When MnZnFe4O8 [F-43m] is calculated with PBE+U, the cell length a is 8.584 Å.

We ran DFT-LDA on LaSbN2I2 [Pmm2] (at 4 GPa) and found that its mean density of states in a window of roughly ±0.2 eV centred on E$_F$ is 0.271 states/eV per atom.

We ran PET-OMAD-S (machine-learned potential) on a sheet of TiSSe (-2.4% biaxial strain in its plane) and found that its ΔE vs. the undeformed cell is 9.636 meV atom⁻¹ and its average in-plane stress (tensile positive) is -2.064 N/m.

We ran GGA-PBE on VRuO$_4$ [Cmmm, orthorhombic] (uniaxial strain ε = +1.2% along [001]) and found that its electronic density of states at the Fermi level N(E$_F$) is 0.679 states/eV per atom, its ΔE vs. the undeformed cell is 1.167 meV atom⁻¹ and its uniaxial normal stress (compression negative) is 2.631 GPa.

We ran MACE-MPA-0 (machine-learned potential) on Sc$_5$YN$_6$ [C2/m, monoclinic] (remark: without LO-TO splitting) and found that its highest optical phonon frequency at Γ is 645 1/cm.

When Cs2AuSbCl6 [P4/mmm] is calculated with DFT-LDA (remark: doubtful: the k-mesh, or the interpolation on it, may be too coarse), the electronic density of states at the Fermi level N(E$_F$) is 0.178 states/eV per atom.

When ScInGa2O6 [Cm] is calculated with MACE-MPA-0 (machine-learned potential) (remark: without LO-TO splitting), the highest optical phonon frequency at Γ is 681 1/cm.

When SrSn$_2$ [P4$_3$32, cubic] is calculated with PET-MAD-S 1.6 (machine-learned potential), the E$_f$ is -0.43 eV/atom.

When CuGaOS [P3m1, trigonal] is calculated with GGA-PBEsol (remark: without LO-TO splitting), the highest optical phonon frequency at Γ is 362 1/cm.

We ran r²SCAN on Ga$_2$InSbAs$_2$ [P3m1, trigonal] and found that its mean atomic volume is 26.8 Å³ per atom.

We ran GGA-PBEsol on MgZnSeTe [Pmm2, orthorhombic] (+0.5% (001) biaxial strain) and found that its m$_e$* is 0.14 m0.

When an ultrathin sheet of manganese phosphorus triselenide is calculated with rSCAN (remark: not the ground state), the mean density of states in a window of roughly ±0.2 eV centred on E$_F$ is 0.124 states/eV per atom, the spin polarization near the Fermi level is 20.48 % and the maximum spin magnetic moment on a single atom is 4.215 Bohr magnetons.

We ran TPSS on Ge$_5$Sn [I$\bar{4}$m2, tetragonal] (remark: doubtful: it includes the strain energy of another functional's geometry) and found that its E$_f$ is 0.04 eV/atom.

We ran DFT-LDA on B1 scandium nitride and found that its mean atomic volume is 10.9 Å³ per atom. Experimentally, it has a volume of 11.39 Å³/atom (diffraction).

When cubic germanium telluride [Fm$\bar{3}$m, cubic] is calculated with GGA-PBEsol (remark: doubtful: the gap is so narrow that the bands may be crossed or inverted), the calculated VBM–CBM gap is 0.10 eV. In the lab, GeTe (amorphous) shows an optical gap of 0.7 eV (298 K, Tauc gap).

We ran HSE03 on double perovskite MoCoBa2O6 (P = 5 GPa) and found that its calculated VBM–CBM gap is 0.00 eV.

We ran rev-vdW-DF2 on hexagonal boron nitride (-3% (0001) biaxial strain) and found that its ΔE vs. the undeformed cell is 58.98 meV atom⁻¹ and its mean in-plane stress (negative in compression) is -37.52 GPa.

When MgHgF$_4$ [Cmmm, orthorhombic] is calculated with SevenNet-l3i5 (machine-learned potential), the mean atomic volume is 14.3 Å³ per atom.

When Hf3VCN3 [Amm2] is calculated with GGA-PBE, the mean density of states in a window of roughly ±0.2 eV centred on E$_F$ is 0.363 states/eV per atom, the spin polarization near the Fermi level is 11.87 % and the maximum spin magnetic moment on a single atom is 0.950 Bohr magnetons.

When MgCdZnO3 [P3m1] (+1.5% uniaxial strain along [1-100]) is calculated with PBE+D3(BJ), the m$_e$* is 0.19 m0.

When CaSrSn2O6 [I-42m] is calculated with GGA-PBE, the mean atomic volume is 13.3 Å³ per atom.

When Ni$_2$PdSn [Fm$\bar{3}$m, cubic] (lattice fixed to that of Ni$_2$CuSn) is calculated with rSCAN, the mean density of states in a window of roughly ±0.2 eV centred on E$_F$ is 0.514 states/eV per atom, the average electron speed at the Fermi level is 6.484 10⁵ m/s and the maximum spin magnetic moment on a single atom is 0.000 Bohr magnetons.

When LiLaSn$_2$O$_6$ [Pmm2, orthorhombic] is calculated with GGA-PBE (remark: doubtful: it includes the strain energy of another functional's geometry), the E$_f$ is -2.06 eV/atom.

When WMo [P2$_1$/m, monoclinic] is calculated with GGA-PBE, the mean density of states in a window of roughly ±0.2 eV centred on E$_F$ is 0.540 states/eV per atom and the average electron speed at the Fermi level is 7.110 10⁵ m/s.